Simulation summary

zincblende GaN (space group F-43m), pressurized to 3 GPa; LAK; calculated smallest direct gap 2.434 eV [experimental value: GaN (zincblende, F-43m) at ambient pressure: band gap 3.3 eV (direct)]
ilmenite-type LiTaO3; PBE; calculated smallest direct gap 4.534 eV [experimental value: LiTaO3 (R3c): smallest direct gap 4.9 eV (298 K)]
PbO, sheet; rSCAN; calculated smallest direct gap 2.876 eV
2H-SnS2 (space group P-3m1), +1.8% shear strain between [1-100] and [0001]; PBEsol; calculated smallest direct gap 1.606 eV [experimental value: unstrained SnS2 (CdI2 type, P-3m1): smallest direct gap 2.88 eV (single crystal, forbidden direct transitions, optical absorption)]
ordered MoSe0.5S1.5, nanosheet; HSE06@PBE; calculated smallest direct gap 2.098 eV
AlCd2InO5 (space group P63/mmc); PBE0; calculated smallest direct gap 2.394 eV
ordered Ga1.5Al0.5O3 (space group Cm), +1.6% axial strain in the [010] direction; GLLB-SC; calculated smallest direct gap 4.719 eV [experimental value: Ga1.5Al0.5O3 (alloy, monoclinic beta, C2/m): band gap 5.15 eV (film, XPS energy loss onset)]
GaAl3O6 (space group R-3); PBE+D3(BJ); calculated smallest direct gap 4.695 eV [experimental value: GaAl3O6 (alloy, R-3c): band gap 7.88 eV (film, XPS energy-loss onset)]
Al12P6BiSb4As (space group Cm); PBEsol; calculated smallest direct gap 0.479 eV
LaLuAl2O6 (space group I-42m), -2% axial strain in the [110] direction; PBE; calculated smallest direct gap 3.790 eV
Mg5SnO6 (space group Cm); PBE+D3(BJ); calculated smallest direct gap 2.228 eV
GeSiO3 (space group Amm2); HSE06@PBE; calculated smallest direct gap 3.950 eV
SrPbZr2O6 (space group P4/mmm); SCAN; calculated smallest direct gap 3.459 eV
Zn4SnSiO8 (space group I-4), -1% biaxial strain in the (110) plane; HSE06@PBE; calculated smallest direct gap 3.647 eV
Cd2In2O5, sheet; HSE06@PBE; calculated smallest direct gap 2.054 eV
Ag3BrI2 (space group P-3m1); PBE+D3(BJ); calculated smallest direct gap 0.954 eV
Y4Ga3AlN8 (space group P-4); PBE0@PBE; calculated smallest direct gap 3.707 eV
ordered ZnS0.5Se0.5 (space group P3m1), +1.5% (0001) biaxial strain; PBEsol+D3; calculated smallest direct gap 1.656 eV
tetragonal BiOCl (space group P4/nmm), +3% uniaxial strain along [110]; HSE06@PBE; calculated smallest direct gap 3.823 eV [experimental value: unstrained BiOCl (P4/nmm): smallest direct gap 3.5 eV (298 K, optical absorption)]
Cd3ZnSeTe3 (space group R3m), at 1 GPa; HSE06; calculated smallest direct gap 1.274 eV
ordered W0.75Mo0.25S2 (space group P-6m2); r²SCAN+rVV10; calculated smallest direct gap 1.602 eV [experimental value: W0.75Mo0.25S2 (alloy, P63/mmc): band gap 2.27 eV (1 layer, 300 K, scanning tunnelling spectroscopy)]
ordered GaSe0.5S0.5 (space group P-6m2), -1.5% (0001) biaxial strain; LDA; calculated smallest direct gap 1.172 eV
ordered In0.5Al0.5ScS3 (space group R3); PBEsol; calculated smallest direct gap 1.448 eV
rocksalt BaS, pressurized to 1.5 GPa; GW (G0W0@LDA); calculated smallest direct gap 3.709 eV [experimental value: BaS (NaCl type, Fm-3m) at ambient pressure: smallest direct gap 3.94 eV (single crystal, 2 K, direct gap at X point)]